Crystal; Space group; System; Theory; Remark; Cell volume per atom [Å^3/atom]; measured
A-type Y2O3; P-3m1; +2.25% uniaxial strain along [1-100]; r²SCAN; -; 14; unstrained Y2O3 (Ia-3): volume 14.89 Å³/atom (diffraction)
Sr3AsBr3; Pm-3m; -; MS0; -; 35; -
Cu3Ni3Sn2; Fmmm; -; vdW-DF2; -; 15; -
Nb4Rh4Sn3Sb; P-43m; -; MACE-MPA-0 (machine-learned potential); -; 20; -
hexagonal close-packed Ir; -; -; r²SCAN; -; 14; Ir (Fm-3m): volume 14.15 Å³/atom (diffraction)
HgGa4P4Te; R3m; -2.4% (0001) biaxial strain; PET-OMat-S (machine-learned potential); -; 22; -
AlBP2; Pmn2_1; uniaxial strain ε = +2.25% along [100]; PET-OMat-S (machine-learned potential); -; 16; -
TeO2; Fdd2; -; PET-OMat-S (machine-learned potential); doubtful: it relaxed to a cell whose proportions differ from the given one's by over 8%; 17; TeO2 (P41212): volume 14.70 Å³/atom (diffraction)
MgZn2O3; Immm; -; r²SCAN; -; 10; -
Hg2At3Br; Cm; -; PET-MAD-S 1.6+D3(BJ) (machine-learned potential); -; 40; -
BaMgAl3; I-4m2; uniaxial strain ε = -1% along [100]; r²SCAN; -; 25; -
ZnSn2O5; Cmcm; -; r²SCAN; -; 13; -